Calculated properties

At the r2SCAN meta-GGA level, LuScO3 (space group R-3) shows a volume per atom of 13 Å³ per atom.

Experiment gives PbS (Fm-3m) a volume of 25.86 Å³/atom (120 K, diffraction). According to DFT (PBE), PbS (space group R3m) has a volume per atom of 43 Å³ per atom.

At the r2SCAN meta-GGA level, CrNp2VO6 (space group P21/c) shows a volume per atom of 12 Å³ per atom.

According to r2SCAN meta-GGA, KMo2Br5F2 (space group C2) has a volume per atom of 26 Å³ per atom.

At the r2SCAN meta-GGA level, GdOs4GeSi (space group Cmmm) shows a volume per atom of 16 Å³ per atom.

According to r²SCAN+U, Tl2NiMnO6 (space group R3) has a volume per atom of 11 Å³ per atom.

Experiment gives Fe(OH)2 (Cmcm) a volume of 7.45 Å³/atom (diffraction). At the r²SCAN+rVV10 level, Fe(OH)2 (space group Cc) shows a volume per atom of 8 Å³ per atom.

According to r2SCAN meta-GGA, HgFe2S4 (space group I-42m) has a volume per atom of 22 Å³ per atom.

According to HSE06 hybrid DFT, Rb2PaWO6 (space group Fm-3m) has a volume per atom of 15 Å³ per atom.

At the r²SCAN+U level, CoMnF6 (space group P4/mmm) shows a volume per atom of 14 Å³ per atom.

At the r2SCAN meta-GGA level, Sr2AsF (space group Pmmn) shows a volume per atom of 29 Å³ per atom.

According to r2SCAN meta-GGA, CdAl2SeS3 (space group P1) has a volume per atom of 24 Å³ per atom.

According to DFT (PBE), ordered Cd0.2Zn0.8S (space group I-4) has a volume per atom of 21 Å³ per atom.

According to r2SCAN meta-GGA, NiMn2Cr2O8 (space group C2/m) has a volume per atom of 10 Å³ per atom.

According to r2SCAN meta-GGA, NiZr2NbTe6 (space group P-1) has a volume per atom of 29 Å³ per atom.

At the DFT (PBEsol) level, ordered Cs0.4Rb0.4K0.2F (space group P42/m) shows a volume per atom of 23 Å³ per atom.

According to r2SCAN meta-GGA, NaVAs (space group P4/nmm) has a volume per atom of 19 Å³ per atom.

At the r2SCAN meta-GGA level, NbRu2Be (space group Fm-3m) shows a volume per atom of 14 Å³ per atom.

At the r2SCAN meta-GGA level, LaHo3S6 (space group P21/m) shows a volume per atom of 24 Å³ per atom.

According to r²SCAN+U, KSrCoF6 (space group C2/m) has a volume per atom of 14 Å³ per atom.

According to r2SCAN meta-GGA, rhombohedral BS has a volume per atom of 14 Å³ per atom.

According to r²SCAN+rVV10, Na2CdCl4 (space group I-42d) has a volume per atom of 24 Å³ per atom.

According to r²SCAN+U+rVV10, Tl3Fe2Br2Cl7 (space group C2/m) has a volume per atom of 25 Å³ per atom.

According to r2SCAN meta-GGA, MgZrF6 (space group Fm-3m) has a volume per atom of 16 Å³ per atom.